Computed values

Crystal & Symmetry & System & Functional & Remark & Calculated E$_g$ (direct) [eV] & experiment \\
\hline
zircon lutetium vanadate & - & - & r²SCAN0 & - & 5.69 & band gap = 3.8 eV (single crystal) \\
tetragonal Sr$_2$CuO$_2$Br$_2$ & I4/mmm, #139 & - & HSE & - & 3.41 & - \\
DyVO4 & I41/amd & on the r2SCAN structure & DD-r²SCANH & 4f levels left out & 5.54 & band gap = 3.65 eV (powder, diffuse reflectance) \\
orthorhombic lanthanum scandium oxide & - & - & r²SCAN0 & - & 7.03 & band gap = 6.0 eV (onset of optical conductivity) \\
orthorhombic RbCu$_2$VS$_4$ & Ama2, #40 & at the r²SCAN equilibrium geometry & r²SCAN0 & - & 3.09 & band gap = 1.45 eV (optical measurement) \\
cubic C (carbon) & Fd-3m, #227 & at the r²SCAN equilibrium geometry & B3LYP & - & 7.45 & smallest direct gap = 7.3 eV (diamond, Γ25'v to Γ15c) \\
Ca3Al2Si3O12 & Ia-3d & - & vdW-DF-cx & - & 5.24 & - \\
monoclinic Li$_2$WO$_3$(TeO$_3$) & P2$_1$/c, #14 & at the r²SCAN equilibrium geometry & QSGW with the vertex & - & 6.43 & - \\
vacancy-ordered double perovskite Rb2TeBr6 & Fm-3m & - & HSE06+D3 & - & 2.77 & - \\
monoclinic Rb$_2$CO$_3$ (dirubidium carbonate) & P2$_1$/c, #14 & - & PBE0 & - & 5.73 & - \\
half-Heusler yttrium platinum antimonide & - & - & HSE06, corrected for spin-orbit coupling & - & 0.65 & band gap = 0.16 eV (high-temperature resistivity) \\
tetragonal MnGeAs$_2$ (manganese germanium diarsenide) & I-42d, #122 & - & PBE+U & - & 0.75 & - \\
cubic silver(I) molybdate & - & - & r²SCANh & - & 3.33 & optical gap = 3.38 eV (the highest of five samples, the lowest being 3.30 eV, at an unstated temperature, by diffuse reflectance, on a powder) \\
orthorhombic ZrGeTe$_4$ & Cmc2$_1$, #36 & after r2SCAN+rVV10 structural relaxation & LC-ωPBE & - & 4.76 & - \\
barite-type barium chromate(VI) & - & - & r²SCAN0 & - & 5.64 & band gap = 2.63 eV \\
orthorhombic Sr$_2$SnSe$_5$ & P2$_1$2$_1$2, #18 & - & optB88-vdW & - & 0.89 & - \\
delta-Y2S3 & P21/m & on the r2SCAN structure & DD-r²SCANH with spin-orbit coupling & - & 2.84 & band gap = 2.58 eV (monoclinic) \\
monoclinic LiZnPO$_4$ (lithium zinc orthophosphate) & Cc, #9 & - & PBE0 & - & 7.05 & - \\
trigonal Te & P3121 & on the r2SCAN+rVV10 structure & QSGW with the vertex & - & 0.59 & band gap = 0.33 eV \\
orthorhombic ZnSb & Pbca & on the r2SCAN structure & LC-ωPBE & - & 4.85 & - \\
Cd12Ge17B8O58 & P-4 & on the r2SCAN structure & G0W0 from r²SCAN, plus r²SCAN's shift by spin-orbit coupling & - & 4.71 & - \\
inverse perovskite barium lithium fluoride & - & - & HSE & - & 8.73 & optical gap = 10.08 eV (single crystal, VUV absorption edge) \\
C-type yttrium(III) oxide & - & at the r²SCAN equilibrium geometry & DD-RSH-CAM with spin-orbit coupling & - & 7.08 & band gap = 5.8 eV \\
weissbergite (thallium antimony disulfide) & P-1, #2 & after r2SCAN+rVV10 structural relaxation & QSGW with the vertex & - & 2.31 & smallest direct gap = 1.69 eV (300 K, reflectivity) \\
antimonselite (antimony(III) selenide) & - & after r2SCAN+rVV10 structural relaxation & HSE & - & 1.44 & smallest direct gap = 1.17 eV (orthorhombic, 298 K) \\
rutile NiF2 & P42/mnm & - & HSEsol & - & 5.73 & band gap = 9.0 eV \\
YLF (lithium yttrium fluoride) & - & at the r²SCAN equilibrium geometry & QSGW & - & 14.76 & band gap = 10.48 eV \\
Bi2Fe4O9 & Pbam & on the r2SCAN+U structure & HISS & - & 4.57 & Bi2Fe4O9 (Pbam): smallest direct gap = 2.8 eV (film, optical) \\
Li2SiO3 & Cmc21 & on the r2SCAN structure & HISS & - & 8.58 & - \\
β-digallium triselenide & - & - & optB86b-vdW & - & 0.97 & band gap = 1.98 eV (β, 300 K, electrical) \\
columbite manganese(II) niobate & - & - & PBE0 & - & 4.65 & - \\
Hg3AsS4Cl & P63mc & - & PBE0 & - & 3.52 & - \\